How well do first-principles methods describe Cs3La(N3)6 (P-1)?

Volume. Calculations give 18.12 Å³/atom with r²SCAN. In the lab it is 19.03 Å³/atom (diffraction).